Computed values

We ran DFT-HSE06 on ordered In₀.₂₅Ga₀.₅Al₀.₂₅Sb (R3m, No. 160) and found that its calculated smallest direct gap is 0.422 eV.
We ran r²SCAN+D3(BJ) on SbNO (I2₁2₁2₁, No. 24) and found that its calculated smallest direct gap is 1.828 eV.
When ordered Mg₀.₂₅Zn₀.₇₅S₀.₅Se₀.₅ (Pm, No. 6) is calculated with HISS, the calculated smallest direct gap is 3.417 eV.
When Rb2I2BrCl (Cm) (+3.38% shear strain between [001] and [010]) is calculated with mTASK, the calculated smallest direct gap is 3.054 eV.
When Ca₂Bi₂O₇ (C2/m, No. 12) (on the lattice of Ca2V2O7) is calculated with DFT-HSE06, the calculated smallest direct gap is 2.248 eV.
When ScGe2TaO8 (I-4) is calculated with DFT-HSE06, the calculated smallest direct gap is 5.310 eV.
When iridium triantimonide (Im-3, No. 204) (-2.4% biaxial strain in the (111) plane, other dimensions held) is calculated with sX-LDA, the calculated smallest direct gap is 0.159 eV.
When TiSi₂C₃ (P6₃mc, No. 186) (+2% uniaxial strain along [0001]) is calculated with DFT-HSE06, the calculated smallest direct gap is 2.229 eV.
When lithium hydroselenide (P-1, No. 2) (on the lattice of InHSe) is calculated with HSE06+D3(BJ), the calculated smallest direct gap is 2.551 eV.
When InGa₅P₃As₃ (P3m1, No. 156) is calculated with HISS, the calculated smallest direct gap is 1.350 eV.
When ordered In₀.₂₅Ga₀.₂₅Al₀.₅P₀.₅Sb₀.₅ (P2, No. 3) (-1.2% biaxial strain in the (001) plane) is calculated with DFT-PBEsol, the calculated smallest direct gap is 0.362 eV.
Experiment gives ZrSe2 (P-3m1) at ambient pressure a smallest direct gap of 1.61 eV. When zirconium(IV) selenide (R-3m, No. 166) (at 3 GPa) is calculated with r²SCAN0, the calculated smallest direct gap is 2.536 eV.
When Li₂CdPbO₄ (I-42m, No. 121) is calculated with TASK, the calculated smallest direct gap is 1.886 eV.
We ran rev-vdW-DF2 on Cs2PoBrCl5 (I4mm) (+1% biaxial strain in the (100) plane) and found that its calculated smallest direct gap is 3.283 eV.
When ordered CaHg₀.₅Zn₁.₅O₃ (P3m1, No. 156) is calculated with CAM-B3LYP, the calculated smallest direct gap is 4.242 eV.
We ran DFT-HSE06 on PbMg₄SeTe₄ (I4/mmm, No. 139) (at 6 GPa) and found that its calculated smallest direct gap is 1.297 eV.